Simulation summary

vdW-DF2 predicts that the monoclinic NbO4Sc(110) surface (C2/c, no. 15) (9.0 Å thick film) has an IP of 6.24 eV. r2SCAN+rVV10 gives a sheet of AlIn2Se3 (P1) (2 layers) an IP of 5.96 eV. DFT (LDA) predicts that the tetragonal Cl5Cs2NbSe(100) surface (I4mm, no. 107) (7.3 Å thick film) has an IP of 6.46 eV. DFT (r2SCAN) predicts that a (110) thin film of BaPdTe (approximately 11 Å thick, indexed in the ordered unit cell, with Ca on the outermost Ba sites) has an IP of 4.08 eV. HSE06@PBE gives a 2D slab of hexagonal GaInS2 (P63mc, no. 186) (N = 3 layers) (remark: doubtful) an IP of 6.79 eV. DFT (LDA) gives the rhombohedral HInKSb(11-20) surface (R3m, no. 160) (6.8 Å thick film) an IP of 3.99 eV. DFT (r2SCAN) gives the monoclinic Al3In2N5(100) surface (C2, no. 5) (7.3 Å thick film) an IP of 4.12 eV. r2SCAN+D3(BJ)-ATM predicts that the (11-20) surface of SrSnO3 (R-3c) (8.6 Å film) has an IP of 6.40 eV. As measured, SrSnO3 (Pnma) has an ionisation energy of 8.024 eV (film, 11 nm, in situ UPS). DFT (LDA) predicts that the tetragonal CaCl3Rb(100) surface (P4/mbm, no. 127) (11.1 Å thick film) has an IP of 7.26 eV. DFT (r2SCAN) predicts that the monoclinic CuSTeY(010) surface (P21/c, no. 14) (3.7 Å thick film) has an IP of 4.46 eV. HSEsol gives the (010) surface of Ba2CaUO6 (P21/c) (6.1 Å film) an IP of 5.42 eV. HISS predicts that the orthorhombic CO3Sr(110) surface (Ama2, no. 40) (10.7 Å thick film) has an IP of 7.60 eV.